At the revTPSS level, a selenium substitutional on iodine (Se_I) in a sheet of In2SbI (25% Se substitution) (remark: doubtful: the moment doesn't fit the electron count, so bands are partly filled on this k-mesh) shows a calculated largest gap near EF of 0.363 eV and a calculated energy of the lowest unoccupied state relative to the highest occupied state of 0.000 eV.

According to MS2, orthorhombic ordered Ga0.5Al0.5P0.5As0.5 (space group Pmm2) has a calculated largest gap near EF of 1.524 eV and a calculated energy of the lowest unoccupied state relative to the highest occupied state of 1.524 eV.

At the PBE0@PBE level, a neutral S interstitial in 6H-ZnS (space group P63mc) (36-atom cell) shows a calculated largest gap near EF of 3.440 eV and a calculated energy of the lowest unoccupied state relative to the highest occupied state of 3.440 eV. As measured, undoped ZnS (6H, P63mc) has a band gap of 3.84 eV.

According to PBE, orthorhombic Sc2InAl3N6 (space group Amm2) has a calculated largest gap near EF of 0.635 eV and a calculated energy of the lowest unoccupied state relative to the highest occupied state of 0.635 eV.

At the HSE06@PBE level, a neutral native beryllium interstitial (Be_i) in orthorhombic Cd3BeS2Se2 (space group Cmm2) (32-atom simulation cell) shows a calculated largest gap near EF of 1.569 eV and a calculated energy of the lowest unoccupied state relative to the highest occupied state of 1.569 eV.

At the PBEsol level, Ga substituting for Si (site 2 of 4) in Ge3Si7 (space group Imm2) (7.14% Ga) shows a calculated largest gap near EF of 0.238 eV and a calculated energy of the lowest unoccupied state relative to the highest occupied state of 0.000 eV. In experiments on Si0.7Ge0.3 (alloy, amorphous), the optical gap is 1.55 eV (film, hydrogenated (a-Si1-xGex:H), glow discharge).

According to LAK, triclinic Sn2Ge5Si5 (space group P1) has a calculated largest gap near EF of 0.495 eV and a calculated energy of the lowest unoccupied state relative to the highest occupied state of 0.495 eV.

According to PBEsol, a neutral Zn vacancy (site 2 of 3) in CdZn3Te4 (space group P3m1) (32-atom cell) has a calculated largest gap near EF of 1.016 eV and a calculated energy of the lowest unoccupied state relative to the highest occupied state of 0.000 eV.

According to optB88-vdW, orthorhombic Ba2SrHf3O9 (space group Cmmm) has a calculated largest gap near EF of 3.629 eV and a calculated energy of the lowest unoccupied state relative to the highest occupied state of 3.629 eV.

At the HSE06 level, WSeS (space group C2/m) shows a calculated largest gap near EF of 1.547 eV and a calculated energy of the lowest unoccupied state relative to the highest occupied state of 1.547 eV. When WSeS (P3m1) is measured, the optical gap is 1.89 eV (film, 1 layer, 4 K, reflectance contrast and photoluminescence).

According to PBEsol, Tl3AsSe2S (space group Cm) has a calculated largest gap near EF of 0.869 eV and a calculated energy of the lowest unoccupied state relative to the highest occupied state of 0.869 eV.

At the HSE06@PBE level, a neutral H interstitial in HAlO2 (space group Pmn21) (32-atom cell) (remark: doubtful) shows a calculated largest gap near EF of 3.329 eV.

According to HSE06, Cu substituting for Mg in MgHfSi2O7 (space group C2) (1 in 4) (remark: doubtful) has a calculated largest gap near EF of 3.861 eV.

According to HSE06, a selenium substitutional on phosphorus (Se_P) (next to 6 Ba and 3 Li) in hexagonal LiBaP (space group P-62m) (16.7% Se substitution) (remark: doubtful: the moment doesn't fit the electron count, so bands are partly filled on this k-mesh) has a calculated largest gap near EF of 1.070 eV, a calculated energy of the lowest unoccupied state relative to the highest occupied state of 0.000 eV, a net spin magnetic moment per cell of 0.750 μB and a largest local magnetic moment (spin contribution) of 0.042 μB.

According to r²SCAN, triclinic SnGe3Si8 (space group P1) has a calculated largest gap near EF of 0.349 eV and a calculated energy of the lowest unoccupied state relative to the highest occupied state of 0.349 eV.

At the HSE06@PBE level, a neutral vacancy on the sulfur sublattice (V_S) (site 5 of 7) in trigonal ordered WS1.75Se0.25 (space group P3m1) (48-atom simulation cell) shows a calculated largest gap near EF of 0.971 eV and a calculated energy of the lowest unoccupied state relative to the highest occupied state of 0.971 eV.

At the HSEsol level, SrMg2As2 (space group P-3m1) (under -3% of biaxial strain in the (0001) plane (on the ordered crystal's own axes)) shows a calculated largest gap near EF of 1.887 eV and a calculated energy of the lowest unoccupied state relative to the highest occupied state of 1.887 eV.

At the HSE06 level, a silicon substitutional on aluminum (Si_Al) in trigonal InGaAlAs3 (space group P3m1) (25% Si substitution) shows a calculated largest gap near EF of 0.643 eV and a calculated energy of the lowest unoccupied state relative to the highest occupied state of 0.000 eV.

At the LDA level, a carbon substitutional on nitrogen (C_N) (next to 1 Al and 3 Ga) in hexagonal GaAl2N3 (space group P63mc) (16.7% C substitution) shows a calculated largest gap near EF of 1.417 eV and a calculated energy of the lowest unoccupied state relative to the highest occupied state of 0.000 eV. As measured, GaAl2N3 (alloy, P63mc) has a band gap of 4.87 eV (film, optical transmittance and reflectance).

According to HSEsol, InGaSe2 (space group P-6m2) has a calculated largest gap near EF of 1.108 eV and a calculated energy of the lowest unoccupied state relative to the highest occupied state of 1.108 eV.

At the B3LYP level, an antimony substitutional on silicon (Sb_Si) (site 2 of 6) in trigonal ordered Si0.5Ge0.5 (space group P3m1) (substitution level 1/18) (remark: doubtful: the moment doesn't fit the electron count, so bands are partly filled on this k-mesh) shows a calculated largest gap near EF of 0.951 eV, a calculated energy of the lowest unoccupied state relative to the highest occupied state of 0.000 eV, a net spin magnetic moment per cell of 0.504 μB and a largest local magnetic moment (spin contribution) of 0.032 μB. When Si0.5Ge0.5 (alloy, amorphous) is measured, the optical gap is 1.43 eV (film, hydrogenated a-Si,Ge:H, about 50 at.% Ge, magnetron sputtered, Tauc plot).

At the PBE level, a germanium substitutional on tin (Ge_Sn) in chalcopyrite BeSnAs2 (space group I-42d) (substitution level 1/8) shows a calculated largest gap near EF of 0.631 eV and a calculated energy of the lowest unoccupied state relative to the highest occupied state of 0.631 eV.

According to PBE, a boron substitutional on gallium (B_Ga) (site 3 of 3) in monoclinic ordered Ga0.5Al0.5N (space group Cm) (substitution level 1/9) has a calculated largest gap near EF of 2.954 eV and a calculated energy of the lowest unoccupied state relative to the highest occupied state of 2.954 eV.

According to PBEsol, Se substituting for Cl in Li3OCl (space group Pm-3m) (1 in 8) has a calculated largest gap near EF of 4.265 eV and a calculated energy of the lowest unoccupied state relative to the highest occupied state of 0.000 eV.